Calculated properties

When unstrained Li2Se (Fm-3m) is measured, the volume is 18.05 Å³/atom (diffraction). SevenNet-0 (machine-learned potential) gives antifluorite Li2Se [Fm-3m] (+1.5% biaxial strain in the (001) plane) a volume per atom of 19.0 Å³/atom.
In the lab, ZnSe (P63mc) at ambient pressure shows a volume of 22.39 Å³/atom (diffraction). PBE gives hexagonal zinc selenide (under 0.5 GPa pressure) a volume per atom of 23.4 Å³/atom.
In experiments on unstrained C (Fd-3m), the volume is 5.67 Å³/atom (diffraction). r²SCAN+rVV10 predicts that carbon [R-3m] ((0001)-plane biaxial strain: -1%) has a volume per atom of 8.8 Å³/atom.
As measured, CuAlO2 (R-3m) has a volume of 10.04 Å³/atom (diffraction). LDA gives 3R-copper aluminum oxide a volume per atom of 9.7 Å³/atom.
PBEsol predicts that AlPb [P4/mmm] has a volume per atom of 24.1 Å³/atom.
PET-OMAD-S (machine-learned potential) gives Sn₇Ge [P-43m] a volume per atom of 33.2 Å³/atom.
In the lab, unstrained BaO2 (I4/mmm) shows a volume of 16.33 Å³/atom (diffraction). vdW-DF2 predicts that tetragonal barium peroxide [I4/mmm] ((001)-plane biaxial strain: -1.2%) has a volume per atom of 18.0 Å³/atom.
PET-OMAD-S (machine-learned potential) gives zinc-blende GaSb [F-43m] (-0.75% biaxial strain in the (110) plane) a volume per atom of 28.2 Å³/atom.
LDA gives YScTa₂O₈ [P2] a volume per atom of 11.5 Å³/atom.
LDA gives rock-salt calcium selenide ((001)-plane biaxial strain: -1.2%) a volume per atom of 24.1 Å³/atom.
GFN1-xTB (tight binding) predicts that In4P3As [R3m] has a volume per atom of 26.9 Å³/atom.
In the lab, CaS (Fm-3m) at ambient pressure shows a volume of 23.03 Å³/atom (diffraction). PBEsol predicts that rock-salt CaS [Fm-3m] (at 4 GPa) has a volume per atom of 21.2 Å³/atom.
In the lab, TiPt3 (Pm-3m) shows a volume of 14.80 Å³/atom (diffraction). PET-OMat-S (machine-learned potential) predicts that L12 TiPt3 [Pm-3m] has a volume per atom of 15.3 Å³/atom.
PBE gives cubic rubidium telluride (-3% uniaxial deformation along [001]) a volume per atom of 52.2 Å³/atom.
PBEsol gives AlBNAs [R3m] (-2% biaxial strain in the (0001) plane) a volume per atom of 12.0 Å³/atom.
AM05 gives Rh₂AlZn [P4/mmm] a volume per atom of 13.1 Å³/atom.
Experiment gives unstrained LiCoO2 (R-3m) a volume of 8.04 Å³/atom (298 K, diffraction). PET-OMAD-S (machine-learned potential) gives layered lithium cobalt oxide [R-3m] ((0001)-plane biaxial strain: -1.5%) a volume per atom of 7.7 Å³/atom.
r²SCAN+rVV10 predicts that CuZnN [F-43m] has a volume per atom of 10.8 Å³/atom.
PBE gives GaAl2N3 [I4/mmm] (-1.5% biaxial strain in the (100) plane) a volume per atom of 8.8 Å³/atom.
When MoB2 (P6/mmm) at ambient pressure is measured, the volume is 8.36 Å³/atom (diffraction). PBEsol gives α-molybdenum diboride [P6/mmm] (under 8 GPa pressure) a volume per atom of 8.4 Å³/atom.
PBEsol predicts that TiGa₂ [I4/mmm] has a volume per atom of 15.8 Å³/atom.
As measured, NbN (P-6m2) at ambient pressure has a volume of 10.44 Å³/atom (diffraction). r²SCAN gives WC-type niobium nitride (under 3 GPa pressure) a volume per atom of 10.8 Å³/atom.
PBEsol predicts that Ga4SbAs3 [P-43m] has a volume per atom of 24.1 Å³/atom.
PBEsol predicts that Li₂ClF [P4/mmm] has a volume per atom of 12.7 Å³/atom.
Experiment gives WC (P-6m2) a volume of 10.38 Å³/atom (300 K, diffraction). PET-OMAD-S (machine-learned potential) gives hexagonal WC [P-6m2] a volume per atom of 10.3 Å³/atom.
MACE-MPA-0 (machine-learned potential) gives D022 VAl3 [I4/mmm] (+2% biaxial strain in the (001) plane) a volume per atom of 14.7 Å³/atom.
PBE predicts that cubic Laves phase lanthanum dialuminide [Fd-3m] has a volume per atom of 22.5 Å³/atom.
Measurements on ScAg (Pm-3m) find a volume of 19.86 Å³/atom (diffraction). PBEsol predicts that B2 ScAg [Pm-3m] has a volume per atom of 19.3 Å³/atom.
PBEsol predicts that ScAlN₂ [R-3m] has a volume per atom of 9.8 Å³/atom.
RPBE gives B2 ScCd [Pm-3m] a volume per atom of 23.1 Å³/atom.
PBEsol gives YScIn₂N₄ [I-4m2] a volume per atom of 12.7 Å³/atom.
In the lab, TiC (Fm-3m) shows a volume of 10.13 Å³/atom (diffraction). PET-MAD-S 1.6+D3(BJ) (machine-learned potential) gives zinc-blende titanium carbide [F-43m] a volume per atom of 13.0 Å³/atom.